{"formula": "intermetallic CoNiCu₆", "sg": "Cmmm, No. 65", "xc": "DFT-PBEsol", "unit-cell parameter a [Å]": 2.643, "lattice parameter b [Å]": 4.082, "c lattice constant [Å]": 16.48, "calculated density [g cm⁻³]": 9.318, "⟨d_NN⟩ [Å]": 2.427}
{"formula": "GaSbO₄", "sg": "P2/c, No. 13", "xc": "DFT-r2SCAN", "CBM effective mass [mₑ]": 0.23}
{"formula": "ZrSiS", "sg": "P4/nmm, No. 129", "xc": "vdW-DF", "remark": "without LO-TO splitting", "highest phonon wavenumber at q = 0 (without LO–TO splitting) [cm-1]": 332, "experimental value": "highest zone-centre phonon 347 cm⁻¹ (tetragonal PbFCl-type, single crystal, 300 K, Raman spectroscopy)"}
{"formula": "MAX-phase Mo₂GaC", "xc": "DFT-HSE06", "average DOS within approximately ±0.2 eV of the Fermi level [states/eV per atom]": 0.433}
{"formula": "scandium gallium fluoride (Sc₂GaF₉)", "sg": "P3̄m1, No. 164", "case": "-1.2% uniaxial strain along [0001]", "xc": "DFT-PBEsol", "remark": "doubtful: two programs disagree under PBEsol", "CBM effective mass [mₑ]": 4.05}
{"formula": "TiBr₂Cl", "sg": "Amm2, No. 38", "case": "-1% biaxial strain in the (100) plane", "xc": "HSE06+D3", "unit-cell parameter a [Å]": 5.884, "lattice parameter b [Å]": 11.33, "c lattice constant [Å]": 6.688, "calculated density [g cm⁻³]": 3.623, "⟨d_NN⟩ [Å]": 2.464, "minimum distance from Br to its nearest neighbors [Å]": 2.502}
{"formula": "Mg2Pt2Si3", "sg": "C2/m", "case": "on the lattice of Mg2Ni2Si3", "xc": "DFT-r2SCAN", "average DOS within approximately ±0.2 eV of the Fermi level [states/eV per atom]": 0.234}
{"formula": "C2N2S3", "sg": "Pnma", "xc": "DFT-PBEsol", "calculated E_g (direct) [eV]": 2.427}
{"formula": "strontium copper silicide (SrCu₂Si₂)", "sg": "I4/mmm, No. 139", "case": "at 16 GPa", "xc": "PBEsol+SOC", "average DOS within approximately ±0.2 eV of the Fermi level [states/eV per atom]": 0.301}
{"formula": "lanthanum yttrium scandium oxide (La₃Y₂ScO₉)", "sg": "P3m1, No. 156", "xc": "M11", "calculated E_g (direct) [eV]": 10.27}
{"formula": "potassium iridium sulfide (KIrS₂)", "sg": "P3̄m1, No. 164", "xc": "DFT-r2SCAN", "calculated bandgap [eV]": 1.57}
{"formula": "intermetallic HfMnPtRh", "sg": "F4̄3m, No. 216", "xc": "PET-OMat-S (machine-learned potential)", "remark": "without LO-TO splitting", "highest phonon wavenumber at q = 0 (without LO–TO splitting) [cm-1]": 180}